Simulation summary

crystal & symmetry & case & theory & remark & result & lab value \\
\hline
BPSi2 & I-42d, tetragonal & - & RPA@r2SCAN & - & ΔH_f -0.22 eV/atom & - \\
CdCsF6Sc & P312, trigonal & - & DFT-HSE06 & - & calculated min. direct gap 7.303 eV; G_VRH 10.13 GPa; VRH-averaged elastic modulus E 26.94 GPa; C11 57.97 GPa; C12 35.17 GPa; C13 14.81 GPa & - \\
beryllium telluride (BeTe) & P42/mnm, tetragonal & uniaxially strained by -1% along [110] & AM05 & - & average ε_∞ 7.046; orientationally averaged refractive index in the long-wavelength limit 2.655 & unstrained BeTe (F-43m): refractive index = 2.65 (at 589 nm); unstrained BeTe (zinc blende, F-43m): electronic permittivity = 7 (298 K, infrared reflection) \\
ClI5Ir3P3 & P31m, trigonal & - & MACE-MPA-0+D3(BJ) (machine-learned potential) & - & C44 9.26 GPa; maximum phonon frequency at Γ (simulation cell) 326.1 cm-1; Poisson's ratio from the Hill-averaged bulk and shear moduli 0.319 & - \\
CGe4 & R3m, rhombohedral & under biaxial strain of +1% in the (0001) plane & AM05 & - & DOS near E_F (about ±0.2 eV) 0.114 states/eV per atom & - \\
Ag2CdS2Se2Ti & Fmm2, orthorhombic & - & DFT-PBEsol & - & volume per atom 23.9 Å3/atom & - \\
Cu2HgSe2Te2Zr & Fmm2, orthorhombic & - & DFT-PBEsol & - & ΔH_f -0.35 eV/atom & - \\
CaCdO6Sn2 & Imm2, orthorhombic & - & r2SCAN+D3(BJ) & without LO-TO splitting & highest phonon wavenumber at q = 0 (without LO–TO splitting) 753 cm-1 & - \\
AsCsLi4PRb & Pmm2, orthorhombic & - & DFT-r2SCAN & - & volume per atom 25.2 Å3/atom & - \\
Al2Bi3In3P2 & R3m, rhombohedral & - & MACE-MPA-0 (machine-learned potential) & - & volume per atom 31.0 Å3/atom & - \\
As5BGa4 & R3m, rhombohedral & - & DFT-r2SCAN & - & a-axis length 3.894 Å; c-axis length 47.88 Å; ρ_calc 5.264 g/cm^3; mean NN distance 2.335 Å & - \\
Ge2HfSi2Ti & C2, monoclinic & - & OFR2 & - & DOS near E_F (about ±0.2 eV) 0.342 states/eV per atom & - \\
BiO5V & C2/c, monoclinic & (001)-plane biaxial strain: +1.5%, cell clamped out of plane & DFT-r2SCAN & - & mean NN distance 1.806 Å; shortest Bi–neighbor distance in the first coordination shell 2.045 Å; distance from Bi to its farthest first-shell neighbor 2.131 Å & - \\
Hf4NiSi & I422, tetragonal & - & N12-SX & - & DOS near E_F (about ±0.2 eV) 0.671 states/eV per atom & - \\
Pd5Ti3 & P4/mmm, tetragonal & under biaxial strain of +0.8% in the (110) plane & HSE12s & - & calculated bandgap 0.00 eV & - \\
lead metatantalate (PbTa2O6) & C2/m, monoclinic & - & DFT-PBEsol & - & calculated min. direct gap 3.328 eV & - \\
CrFePt2 & I-4m2 & - & DFT-PBEsol & - & v_L (polycrystal) 4.904 km s⁻¹; transverse sound velocity v_t of the polycrystalline aggregate 2.705 km s⁻¹; Debye temperature from elastic wave velocities 376.9 K & - \\
Hf2N4NbTi & P2/m, monoclinic & - & MACE-MPA-0 (machine-learned potential) & - & lowest ω_opt(Γ) (< 0 if imaginary) 41.30 cm-1 & - \\
germanium disulfide (GeS2) & P63mc, hexagonal & lattice fixed to that of TiS2 & r2SCAN+D3(BJ) & - & lowest ω_opt(Γ) (< 0 if imaginary) 32.88 cm-1 & - \\
magnesium orthogermanate (Mg2GeO4) & I-42m, tetragonal & - & rigid-ion Morse (force field) & doubtful: it relaxed to a cell whose proportions differ from the given one's by over 8% & volume per atom 13.5 Å3/atom & Mg2GeO4 (Fd-3m): volume = 10.01 Å³/atom (diffraction) \\
Zr2S4Br3Cl & P1 & - & r2SCAN+D3(BJ) & doubtful & effective mass of electrons 2.71 m0 & - \\
Mo4Nb2TaTi & R-3m, rhombohedral & - & PET-MAD-S 1.6 (machine-learned potential) & - & G_VRH 53.23 GPa; VRH-averaged elastic modulus E 143.1 GPa; C11 223.7 GPa; C12 116.7 GPa; C13 120.0 GPa; C33 217.8 GPa & - \\
ZrSiGe2O8 & Immm & at 5 GPa & DFT-r2SCAN & - & a-axis length 5.867 Å; b-axis lattice constant 6.162 Å; c-axis length 6.420 Å; ρ_calc 5.618 g/cm^3; mean NN distance 1.839 Å; average Si-site bond length (6 nearest neighbors) 1.824 Å & - \\
Ge2LuRu4Si2Y & Amm2, orthorhombic & - & DFT-PBEsol & - & bulk modulus K 160 GPa & - \\
strontium hydride (SrH2) & Fm-3m, cubic & - & DFT-PBEsol & - & Poisson's ratio from the Hill-averaged bulk and shear moduli 0.226; v_L (polycrystal) 4.865 km s⁻¹; transverse sound velocity v_t of the polycrystalline aggregate 2.896 km s⁻¹; Debye temperature from elastic wave velocities 376.8 K & - \\
KHI2 & C2/c & - & DFT (LDA) & - & calculated min. direct gap 3.766 eV & - \\
BiKO2 & C2/c, monoclinic & under biaxial strain of +1% in the (010) plane & DFT-r2SCAN & - & lowest ω_opt(Γ) (< 0 if imaginary) 67.04 cm-1; average ε_∞ 3.941; orientationally averaged refractive index in the long-wavelength limit 1.985 & - \\
Al3As5Ga2 & Cm, monoclinic & pressurized to 1 GPa & DFT-PBEsol & - & volume per atom 22.5 Å3/atom & - \\
ZrAuCl6 & P-1 & - & DFT-r2SCAN & doubtful: it includes the strain energy of another functional's geometry & ΔH_f -1.37 eV/atom & - \\
A15 Nb3Si & - & uniaxially strained by +0.5% along [110] & DFT-HSE06 & doubtful: the cells may differ in a second way, such as a distortion that only some of them made, so their differences needn't come from the stated change & volume per atom 16.4 Å3/atom & unstrained Nb3Si (Pm-3m): volume = 18.79 Å³/atom (diffraction) \\
ScTa3Zr2 & P-62m, hexagonal & - & DFT-PBEsol & - & ΔH_f 0.24 eV/atom & - \\
NaLuSb2O6 & R3 & - & DFT-PBEsol & - & lowest ω_opt(Γ) (< 0 if imaginary) 101.2 cm-1; average ε_∞ 5.297; orientationally averaged refractive index in the long-wavelength limit 2.301 & - \\